Calculated properties

Within optPBE-vdW, rhombohedral Zn$_2$SSe [R3m] is found to have a volume of 22.1 Å³ per atom.
Within r2SCAN-L, tetragonal Ni$_4$Ti [I4/m] is found to have a volume of 11.5 Å³ per atom.
rhombohedral PbZnF$_6$ [R-3] (+3% [1-100] uniaxial strain) was studied in MACE-MPA-0 (machine-learned potential), where its volume equals 15.8 Å³ per atom. Measurements on unstrained PbZnF6 (R-3) find a volume of 13.86 Å³/atom (diffraction).
β-vanadium pentoxide ((001) plane strained biaxially by +1.2%) was studied in PET-OMAD-S+D3(BJ) (machine-learned potential), where its volume equals 11.1 Å³ per atom. Measurements on unstrained V2O5 (Pmmn) find a volume of 12.91 Å³/atom (diffraction).
Within r²SCAN, Y2AlAg [Fm-3m] is found to have a volume of 24.1 Å³ per atom.
tetragonal CuTiZr [P4/mmm] was studied in r2SCAN+SOC, where its volume equals 17.2 Å³ per atom.
Within HSE, monoclinic Zn$_2$HgCd$_3$TeSe$_5$ [Cm] is found to have a volume of 28.0 Å³ per atom.
Within GGA-PBEsol, tetragonal Pd$_2$RbCs$_3$H$_8$ [P-4] is found to have a volume of 22.7 Å³ per atom.
tetragonal AuNbHf$_2$ [P4/mmm] was studied in HSE, where its volume equals 19.7 Å³ per atom.
GaAl3PAs3 [Amm2] (+3% biaxial strain in the (001) plane) was studied in GFN1-xTB (tight binding), where its volume equals 22.5 Å³ per atom.
tetragonal Ag$_2$LiSbS$_4$ [I-4] (+0.5% [110] uniaxial strain) was studied in GGA-PBEsol, where its volume equals 22.6 Å³ per atom.
Within MACE-MPA-0 (machine-learned potential), tetragonal titanium orthosilicate (TiSiO$_4$) [I4$_1$md] is found to have a volume of 9.3 Å³ per atom.
Within r2SCAN+D3(BJ), trigonal TePI [P3m1] is found to have a volume of 29.7 Å³ per atom.
Within AM05, CV2 [P-3m1] is found to have a volume of 10.6 Å³ per atom. When CV2 (Pbcn) is measured, the volume is 10.99 Å³/atom (diffraction).
Within HSE, LiVTe2 [P63/mmc] (-1% biaxial strain in the (0001) plane) is found to have a volume of 20.8 Å³ per atom.
Within GGA-PBEsol, CaPbO2S [P4mm] is found to have a volume of 18.4 Å³ per atom.
Within HSE06+D3, tetragonal Bi$_2$OS$_2$ [P4/nmm] ((001) plane strained biaxially by +1%) is found to have a volume of 21.8 Å³ per atom.
tetragonal CuAgZr$_2$ [P4mm] was studied in r²SCAN, where its volume equals 18.7 Å³ per atom.
Within SevenNet-l3i5 (machine-learned potential), hexagonal hafnium zinc tin nitride Hf4ZnSnN2 [P-6m2] is found to have a volume of 16.0 Å³ per atom.
VWGe4 [C2/m] was studied in r2SCAN+SOC, where its volume equals 14.8 Å³ per atom.
AlVO4 [C2/m] was studied in r²SCAN, where its volume equals 10.6 Å³ per atom.
monoclinic ZnHgCd$_2$Se$_4$ [Cm] was studied in Stillinger-Weber (force field), where its volume equals 26.5 Å³ per atom.
Pb3Sn2S3Se2 [R3m] (at 2 GPa) was studied in MS0, where its volume equals 25.8 Å³ per atom.
Within GGA-PBEsol, 4H-zinc sulfide (+0.8% [0001] uniaxial strain) is found to have a volume of 19.3 Å³ per atom. Experiment gives unstrained ZnS (4-layer polytype, P63mc) a volume of 19.81 Å³/atom (diffraction).
Cs2AuCl [P4/mmm] was studied in HSE, where its volume equals 39.2 Å³ per atom.
rhombohedral Al$_2$AsSb [R3m] (+1% [11-20] uniaxial strain) was studied in LAK, where its volume equals 27.2 Å³ per atom.
monoclinic TlRbI$_2$O$_6$ [Pm] was studied in HSE12s, where its volume equals 18.9 Å³ per atom.
trigonal In$_4$NP$_3$ [P3m1] was studied in MACE-MPA-0 (machine-learned potential), where its volume equals 23.7 Å³ per atom.
monoclinic Al$_2$PSb [Cm] was studied in GGA-PBEsol, where its volume equals 24.4 Å³ per atom.
chalcopyrite CdGeP2 [I-42d] was studied in HISS, where its volume equals 22.1 Å³ per atom. As measured, it has a volume of 22.15 Å³/atom (diffraction).
Within MACE-MPA-0 (machine-learned potential), Mo3Ru [Pm-3n] is found to have a volume of 15.1 Å³ per atom.
rhombohedral SnCaAg$_2$Cl$_6$ [R3] was studied in r²SCAN, where its volume equals 26.6 Å³ per atom.